Computed values

DFT (r2SCAN) run on hexagonal sodium peroxide (NaO) in P63/mmc, hexagonal, under 1.5 GPa pressure finished: volume = 11.9 Å³/atom; vs lab value: NaO (P-62m) at ambient pressure: volume = 12.48 Å³/atom (diffraction)
mBEEF run on hexagonal tin silicide SnSi3 in P-6m2, hexagonal, uniaxial strain ε = -0.5% along [0001] finished: volume = 23.2 Å³/atom